[revPBE+D3] titanium monoboride (TiB) (#62): net magnetic moment μ = 0.00 μB per atom
[QSGW with the vertex] rhombohedral antimony(III) iodide, structure from r2SCAN with the rVV10 vdW correction: calculated direct gap Eg^dir = 3.07 eV; vs observed: band gap = 2.3 eV
[BEEF-vdW] cubic Y2O3 (Ia-3): elastic modulus C33 = 203 GPa, elastic modulus C44 = 67.3 GPa, elastic modulus C66 = 67.3 GPa; vs observed: C44 = 74.6 GPa (cubic)
[PET-OMat (a learned potential that was trained on PBE), at its own relaxed structure and not DFT's] fluorite-type LaH2 (Fm-3m): ΔHf = -0.63 eV per atom; vs observed: formation enthalpy = -190 kJ/mol
[LC-ωPBE] omeiite (OsAs2) (#58), single point on the r2SCAN geometry: calculated direct gap Eg^dir = 5.94 eV
[r2SCAN] Re2C (P63/mmc): aggregate shear modulus = 283 GPa, isotropic Young's modulus = 696 GPa, Poisson coefficient ν in the isotropic approximation = 0.229, elastic modulus C11 = 770 GPa, elastic modulus C12 = 236 GPa, elastic modulus C13 = 214 GPa
[MS2] alpha-caesium antimony chloride (#150): ΔHf = -1.54 eV per atom
[revTPSS] delta-molybdenum mononitride (#186): calculated band gap = 0.00 eV; vs observed: band gap = 0 eV (a metal, no gap)
[r2SCAN+rVV10] Sr2Si5N8 (#31): cohesive energy per atom = 5.88 eV per atom
[revPBE+D3] Ni2MnIn (Fm-3m) (remark: D3 may have made this false): atomic volume = 13.4 Å³/atom; vs observed: volume = 14.01 Å³/atom (diffraction)
[r2SCAN] YAG (yttrium aluminium garnet) (remark: the highest polar mode's): long-wavelength transverse optical (TO) phonon frequency = 790 cm-1
[RPBE] NbCo3 (P63mc): net magnetic moment μ = 0.70 μB per atom; vs observed: NbCo3 (C15, Fd-3m): saturation moment per atom = 0.128 μB
[LC-ωPBE] SnNb2O6 (C2/c), on the r2SCAN structure: calculated band gap = 7.26 eV; vs observed: band gap = 2.4 eV
[RPBE] brucite MDH (#164) (remark: it relaxed far from the starting structure): K0 = 17 GPa; vs observed: bulk modulus = 40 GPa (brucite, 298 K)
[optB88-vdW] K (Im-3m): K0 = 4 GPa; vs observed: bulk modulus = 3.2 GPa (300 K)
[PBE] Na2In2GeS6 (#9): calculated direct gap Eg^dir = 2.24 eV; vs observed: band gap = 3.17 eV (powder, 298 K, UV-vis diffuse reflectance)
[BLYP] dwornikite (NiSO4·H2O): spin magnetic moment μS on the nickel atom = 1.60 μ_B
[HSE06+D3] Ruddlesden-Popper Sr2TiO4 (I4/mmm): atomic volume = 13.1 Å³/atom; vs observed: volume = 13.58 Å³/atom (diffraction)
[PBE] Co3Sn2S2 (R-3m): atomic volume = 15.8 Å³/atom; vs observed: volume = 15.54 Å³/atom (diffraction)
[PBE] A15 trimolybdenum silicide (#223): ΔHf = -0.32 eV per atom; vs observed: formation enthalpy = -113 kJ/mol
[vdW-DF-cx] nickelous sulfate (NiSO4) (#63): spin magnetic moment μS on the nickel atom = 1.56 μ_B; vs observed: ordered moment = 2.1 μB (CrVO4 type, for Ni, neutron diffraction)
[vdW-DF2] alpha-diiron trioxide (#167): a = 5.106 angstrom, lattice parameter c = 14.126 angstrom; vs observed: a = 5.036, c = 13.749 Å (α, hematite)
[r2SCAN0] hcp cobalt metal (#194) (remark: in its own antiferromagnetic order): net magnetic moment μ = 0.00 μB per atom; vs observed: saturation moment per atom = 1.7 μB (bulk)
[PBEsol] Zn2MoO4(TeO3) (P21): atomic volume = 14.1 Å³/atom; vs observed: volume = 14.14 Å³/atom (293 K, diffraction)